First-principles data

Within DFT (r2SCAN), InN4PSn (I-4) is found to have a computed E_gap of 1.76 eV.

HfK2Sb2 (Ibam) was studied in DFT (r2SCAN), where its mean atomic volume equals 40.0 Å3/atom.

Within DFT (r2SCAN), LaCrReO6 (F-43m) is found to have a net spin moment of 0.22 μB/atom.

Cs2MgSe4Si (I-42m) was studied in G0W0 with the Bethe-Salpeter equation (from r²SCAN), where its computed Eg^opt (G0W0+BSE) equals 4.09 eV, its G0W0-BSE energy of the first direct exciton equals 4.09 eV and its computed electron–hole binding energy counted in the optical gap E_opt equals 0.55 eV.

Lu4Nb3O16Ta (P2) was studied in r²SCAN+rVV10, where its ΔHf equals -3.51 eV per atom.

Within DFT (r2SCAN), CdHfO3 (R32) is found to have a ΔHf of -2.72 eV per atom.

Within DFT (r2SCAN), Ni2PtZnAl2 (P-3m1) (no spin) is found to have a bulk modulus of 182 GPa.

Within DFT (r2SCAN), As3P2Ta4Ti (P6_3/mmc) is found to have a shear modulus of 116 GPa and a modulus of elasticity in tension of 286 GPa.

Mg2N3P (Cmc2_1) was studied in hybrid DFT (HSE06), where its computed E_gap equals 5.07 eV. Measurements on Mg2N3P (Cmc21) find a band gap of 5.3 eV (powder, N K-edge X-ray emission and absorption spectroscopy).

AgBr4Rb (P2_1/c) was studied in r²SCAN+rVV10, where its ΔHf equals -0.81 eV per atom.

Within DFT (r2SCAN), O3Sc2 (R-3c) is found to have a net spin moment of 0.00 μB/atom.

Within hybrid DFT (HSE06), CsS2Y (R-3m) is found to have a computed E_gap of 3.10 eV.